Benchmark for RbTaO3 (Pm-3m)

Lattice constant a
- calculated, DFT-HSE06: 4.026 Å
- calculated, DFT-PBE: 4.069 Å
- calculated, DFT-r2SCAN: 4.033 Å
- experiment: 4.041 Å (300 K, synchrotron powder XRD)

Static dielectric constant
- calculated, DFT (LDA): 377.5
- experiment: 1500 (300 K, LCR meter)